Calculated properties

At the r2SCAN+D4 level, a neutral native Cs interstitial (Cs(i)) in Cs1 F2 (I4/mmm) (simulation box of 30 atoms) shows a calculated largest spacing between adjacent energy levels near the Fermi level of 1.148 eV and a calculated HOMO-LUMO gap of 1.148 eV.

According to GGA-PBEsol, a neutral vacant Rb site (Va(Rb)) in Cd2 Cs1 P2 Rb1 (P-3m1) (simulation box of 24 atoms) has a calculated largest spacing between adjacent energy levels near the Fermi level of 0.440 eV and a calculated HOMO-LUMO gap of 0.000 eV.

At the HSE level, an Au dopant on a Cd site (Au(Cd)) in Cd1 Hg1 Te2 (I-42d) (1 out of 8) shows a calculated largest spacing between adjacent energy levels near the Fermi level of 0.446 eV and a calculated HOMO-LUMO gap of 0.000 eV.

According to DD-r2SCANH, Be3 Te4 Zn1 (P-43m) has a calculated largest spacing between adjacent energy levels near the Fermi level of 2.978 eV and a calculated HOMO-LUMO gap of 2.978 eV.

According to DD-RSH-CAM, Ag substituting for Cu in wurtzite-stannite Cu2ZnGeS4 (Pmn21) (1 in 8) has a calculated largest spacing between adjacent energy levels near the Fermi level of 2.231 eV and a calculated HOMO-LUMO gap of 2.231 eV. In the lab, undoped Cu2ZnGeS4 (wurtz-stannite, Pmn21) shows a band gap of 2.02 eV (300 K, indirect, average or recommended value).

According to GW (G0W0@r2SCAN), Ir substituting for Bi in rhombohedral Bi2Se3 (R-3m) (1 in 14) has a calculated largest spacing between adjacent energy levels near the Fermi level of 0.461 eV and a calculated HOMO-LUMO gap of 0.461 eV. In experiments on undoped Bi2Se3 (trigonal layered, R-3m), the band gap is 0.2 eV (optical measurement).

At the rVV10 level, iron trichloride (P1) shows a calculated largest spacing between adjacent energy levels near the Fermi level of 0.955 eV and a calculated HOMO-LUMO gap of 0.955 eV.

At the B3LYP level, a neutral Cd antisite on the Hg site (Cd(Hg)) in Cd1 Ge1 Hg1 Se4 (I-4) (simulation box of 35 atoms) shows a calculated largest spacing between adjacent energy levels near the Fermi level of 1.918 eV and a calculated HOMO-LUMO gap of 1.918 eV.

At the HSE level, a Ti dopant on an Al site (Ti(Al)) in 2H-copper(I) aluminate (P6_3/mmc) (1 out of 18) (remark: doubtful) shows a calculated largest spacing between adjacent energy levels near the Fermi level of 2.339 eV.

According to r2SCAN+D3(BJ)-ATM, a neutral vacant Zn site (Va(Zn)) (site 3 of 3) in Cd1 S7 Zn6 (C2) (simulation box of 28 atoms) (remark: doubtful: the moment doesn't fit the electron count, so bands are partly filled on this k-mesh) has a calculated largest spacing between adjacent energy levels near the Fermi level of 2.383 eV and a calculated HOMO-LUMO gap of 0.000 eV.

According to HSE06+D3(BJ), InGa2AlSe4 (P3m1) has a calculated largest spacing between adjacent energy levels near the Fermi level of 1.551 eV and a calculated HOMO-LUMO gap of 1.551 eV.

At the r²SCAN level, a neutral vacant K site (Va(K)) in K2 Po2 Zn1 (Ibam) (simulation box of 30 atoms) shows a calculated largest spacing between adjacent energy levels near the Fermi level of 1.798 eV and a calculated HOMO-LUMO gap of 0.000 eV.

At the optPBE-vdW level, a neutral vacant Cs site (Va(Cs)) in Cs1 K1 Sn1 Zn1 (Ama2) (simulation box of 32 atoms) shows a calculated largest spacing between adjacent energy levels near the Fermi level of 0.639 eV and a calculated HOMO-LUMO gap of 0.000 eV.

At the HSE level, H3 O2 Rb1 (Cmc2_1) shows a calculated largest spacing between adjacent energy levels near the Fermi level of 5.939 eV and a calculated HOMO-LUMO gap of 5.939 eV.

According to WC, wurtzite indium monophosphide has a calculated largest spacing between adjacent energy levels near the Fermi level of 0.545 eV and a calculated HOMO-LUMO gap of 0.545 eV. In the lab, InP (P63mc) shows a band gap of 1.42 eV (nanostructure, 300 K, photoluminescence).

According to HISS, an As dopant on a P site (As(P)) (next to 1 B) in Al1 B1 In1 P3 (P3m1) (1 out of 27) has a calculated largest spacing between adjacent energy levels near the Fermi level of 1.226 eV and a calculated HOMO-LUMO gap of 1.226 eV.